Simulation summary

Calculations on K2SO3 (space group P-3m1) with HSE06 yield a theoretical smallest direct gap of 6.57 eV.
Calculations on W2Cs3Br9 (space group P63/mmc) with HSE06 yield a theoretical smallest direct gap of 1.81 eV.
With HSE06, we obtain for PtPbO2 (space group Imma) a theoretical smallest direct gap of 1.05 eV and a ρ_calc of 11.72 g/cm^3.
With HSE06, we obtain for Al2AcLaO6 (space group P4/mmm) a theoretical smallest direct gap of 5.24 eV and a theoretical band-gap energy (incl. SOC) of 5.10 eV.
With HSE06, we obtain for BeP2O4F4 (space group C2) a theoretical smallest direct gap of 8.35 eV.
Calculations on Ta2CuNaN4 (space group P-3m1) with HSE06 yield a theoretical smallest direct gap of 2.13 eV and a theoretical band-gap energy (incl. SOC) of 1.79 eV.
Calculations on AgRbCs3I3 (space group R-3m) with HSE06 yield a theoretical smallest direct gap of 2.54 eV.
Calculations on CClF3 (space group Cmc21) with HSE06 yield a theoretical smallest direct gap of 8.60 eV.
As measured, Ca3SiO (Pnma) has a band gap of 0.87 eV (powder, diffuse reflectance). Calculations on Ca3SiO (space group P63/mmc) with HSE06 yield a theoretical smallest direct gap of 1.30 eV and a ρ_calc of 2.57 g/cm^3.
With HSE06+D3, we obtain for CaLi2O2 (space group P-3m1) a theoretical smallest direct gap of 7.11 eV, a ρ_calc of 2.89 g/cm^3 and a formation energy ΔEcp relative to the most competing phases of 35 meV atom⁻¹.
With HSE06+D3, we obtain for P2S (space group Cmcm) a theoretical smallest direct gap of 1.01 eV and a ρ_calc of 2.53 g/cm^3.
Calculations on ScTaO3F2 (space group Pba2) with HSE06 yield a theoretical smallest direct gap of 5.02 eV and a theoretical band-gap energy (incl. SOC) of 4.24 eV.
With r²SCAN+rVV10, we obtain for HfBa2Te2Se2 (space group Pnma) a theoretical smallest direct gap of 2.02 eV.
Experiment gives TiSrO3 (I4/mcm) a band gap of 3.26 eV (perovskite, single crystal, 3 K, optical absorption). Calculations on antiferrodistortive TiSrO3 with HSE06 yield a theoretical smallest direct gap of 3.39 eV.
With HSE06, we obtain for PbSr3Se2S2 (space group I4/mmm) a theoretical smallest direct gap of 2.10 eV, a theoretical band-gap energy (incl. SOC) of 1.34 eV, a ρ_calc of 4.98 g/cm^3 and a formation energy ΔEcp relative to the most competing phases of 21 meV atom⁻¹.
With HSE06, we obtain for Ga3SbSe2Br2 (space group Imm2) a theoretical smallest direct gap of 1.71 eV and a ρ_calc of 4.05 g/cm^3.
With HSE06, we obtain for Sr4OI6 (space group P63mc) a theoretical smallest direct gap of 4.79 eV and a theoretical band-gap energy (incl. SOC) of 4.57 eV.
Calculations on SnNa2As2 (space group Cmc21) with HSE06 yield a theoretical smallest direct gap of 0.44 eV.
Calculations on ScGe2Cl6F (space group P-6m2) with HSE06 yield a theoretical smallest direct gap of 1.80 eV.
Calculations on WKO2N (space group Pbcm) with HSE06 yield a theoretical smallest direct gap of 3.79 eV.
Calculations on Au2BrCl (space group P42cm) with HSE06 yield a theoretical smallest direct gap of 2.69 eV.
With HSE06, we obtain for TiMgBi2O6 (space group R3) a theoretical smallest direct gap of 4.26 eV, a ρ_calc of 7.70 g/cm^3 and a formation energy ΔEcp relative to the most competing phases of 25 meV atom⁻¹.
Calculations on Ga2SiAs2 (space group Imm2) with HSE06 yield a theoretical smallest direct gap of 1.66 eV.
With rev-vdW-DF2, we obtain for Ti2O5C2N2 (space group P-1) a theoretical smallest direct gap of 2.02 eV.